Calculated properties

crystal	symmetry	system	method	result	experiment
FeNbO4	Pbcn	-	r²SCAN+U	average volume per atom 11 Å³/atom	FeNbO4 (P2/c): volume 10.82 Å³/atom (diffraction)
TiAuIn	F-43m	temperature: 600, bands: hse06, carriers: electrons, doping: 19	AMSET without the carriers' screening of phonons (r²SCAN's bands fitted to HSE06's, with spin-orbit coupling)	S (AMSET, ne = 10¹⁹ cm⁻³, T = 600 K) -444 μV K⁻¹; maximum n-type power factor at 600 K (AMSET) 77.3 μW/(cm K²); maximum n-type power factor along the best axis at 600 K (AMSET) 77.3 μW/(cm K²); best-to-worst-axis S²σ ratio at 600 K from AMSET, at the electron concentration that maximizes the best-axis S²σ 1.0; ZT at optimal n-type doping (T = 600 K, assumed κL) 1.98	-
Ti₄GeSi₃	P2₁/m, monoclinic	-	DFT-r2SCAN	λ⟨ω²⟩ (r2SCAN) 128 meV²; α²F-weighted log-average phonon energy from r2SCAN 28.1 meV	-
super-Cmcm indium antimonide	-	-	the Boltzmann equation for a metal (on r²SCAN's electron-phonon coupling, with PBEsol's spin-orbit correction)	conduction-electron mean free path at 300 K calculated with r2SCAN plus any correction for spin-orbit interaction 5.3 nm; ρph(300 K) from r2SCAN with any SOC correction 28.96 micro-ohm cm; r2SCAN square-wire resistivity ρ (w = 8 nm, T = 300 K, any SOC correction included) 27.1 micro-ohm cm; electron Drude lifetime τD at T = 300 K from r2SCAN, with spin–orbit correction if any 4.3 fs; resistivity anisotropy ρ_max/ρ_min 5.26; electron-phonon resistivity at 300 K along the direction of highest conductivity 20.45 micro-ohm cm	-
Be₄Co₃B₂ (303̄2)	P6̄2m, hexagonal	spin-restricted	DFT-r2SCAN	work function φ 4.9 eV	-
ThCaH₄	P4/mmm, tetragonal	spin-orbit: if heavy	the bands' velocities (r²SCAN, with PBEsol's spin-orbit correction)	unscreened plasma frequency (r2SCAN, spin-orbit corrected where applicable) 3.72 eV	-
Be₂PH	R3̄m, rhombohedral	element: P	an NMR calculation (GIPAW in r²SCAN-L)	max. ³¹P CSA span Ω 353 ppm	-
IrCoSb₆	Pmmn, orthorhombic	-	DFT-HSE06	calculated energy gap 0.6 eV	-